[DFT-LDA] Ga2TeSe (space group R3m): theoretical energy gap = 0.19 eV [observed: GaTe0.5Se0.5 (alloy, monoclinic, C2/m): band gap = 1.8 eV (nanostructure, photoluminescence)]
[B3LYP] ordered CdS0.6Se0.4 (space group R3m): theoretical energy gap = 1.99 eV
[hybrid DFT (HSE06)] Pb2ZrTiO6 (space group P4/mmm): theoretical energy gap = 2.83 eV
[PBE0@PBE] MgZn5S6 (space group Cm), pressure: 4 GPa: theoretical energy gap = 4.33 eV
[HSE06@PBE] Ga2AlBP4 (space group Pm): theoretical energy gap = 1.47 eV
[HSE06@PBE] calcite (CaCO3): theoretical energy gap = 7.22 eV
[DFT-LDA] Nb2WMoSe8 (space group Pmm2), +1% biaxial strain in the (010) plane: theoretical energy gap = 0.00 eV
[HSE06@PBE] LaYAl2O6 (space group P4/mmm): theoretical energy gap = 4.91 eV
[PW91] Ge3Sb4 (space group P31c): theoretical energy gap = 0.00 eV
[optB88-vdW] W2MoReSe8 (space group Pm), +2.4% axial strain in the [100] direction: theoretical energy gap = 0.00 eV
[BLYP] BaCaZr2O6 (space group Amm2): theoretical energy gap = 3.25 eV
[DFT (PBE)] Hf3SSe5, 2D slab: theoretical energy gap = 0.50 eV